Na2SrSnBr6 (#146); GGA-PBEsol (remark: without LO-TO splitting); highest optical phonon frequency at Γ: 157 cm^-1
ordered HgS0.25Se0.75 (#215); GGA-PBEsol (remark: without LO-TO splitting); highest optical phonon frequency at Γ: 236 cm^-1
ordered Cs0.5Rb1.5KAs (#156), under an applied pressure of 2 GPa; GGA-PBEsol (remark: without LO-TO splitting); highest optical phonon frequency at Γ: 153 cm^-1
Ag2SrCdCl6 (#146); MACE-MPA-0 (machine-learned potential) (remark: without LO-TO splitting); highest optical phonon frequency at Γ: 231 cm^-1
VIr2Zn (#123), +1% equibiaxial strain in (001); r²SCAN (remark: without LO-TO splitting); highest optical phonon frequency at Γ: 297 cm^-1
RhSn2 (#140), (001) biaxial strain, ε∥ = +2%, ε⊥ = 0; MACE-MPA-0 (machine-learned potential) (remark: without LO-TO splitting); highest optical phonon frequency at Γ: 144 cm^-1
trigonal BaSi2 (#164), +1.5% equibiaxial strain in (10-10); GGA-PBEsol (remark: without LO-TO splitting); highest optical phonon frequency at Γ: 411 cm^-1; vs observed: BaSi2 (orthorhombic, Pnma): highest zone-centre phonon = 486 cm⁻¹ (film, Raman microscopy)
BaPbC4N4S4 (#5); GGA-PBEsol (remark: without LO-TO splitting); highest optical phonon frequency at Γ: 2042 cm^-1
Ba2AlTaO6 (#225), under an applied pressure of 8 GPa; r²SCAN (remark: without LO-TO splitting); highest optical phonon frequency at Γ: 826 cm^-1
alpha-cristobalite SiO2 (#92); r²SCAN (remark: without LO-TO splitting); highest optical phonon frequency at Γ: 1199 cm^-1; vs observed: highest zone-centre phonon = 1196 cm⁻¹ (powder, infrared spectroscopy)
ScCuSi (#194); GGA-PBEsol (remark: without LO-TO splitting); highest optical phonon frequency at Γ: 365 cm^-1
CaPtGe (#194); GGA-PBEsol (remark: without LO-TO splitting); highest optical phonon frequency at Γ: 226 cm^-1
Ba2LaNbO6 (I4/m), +1.6% uniaxial strain along [100]; GGA-PBEsol (remark: without LO-TO splitting); highest optical phonon frequency at Γ: 756 cm^-1
ZrSHCl (#160); r2SCAN+D3(BJ) (remark: without LO-TO splitting); highest optical phonon frequency at Γ: 1347 cm^-1
Cu2ZnSiS2Te2 (C2), -0.75% biaxial strain in the (001) plane; PET-MAD-S 1.6 (machine-learned potential) (remark: without LO-TO splitting); highest optical phonon frequency at Γ: 450 cm^-1
TaGa2F8 (#12); r2SCAN+rVV10 (remark: without LO-TO splitting); highest optical phonon frequency at Γ: 723 cm^-1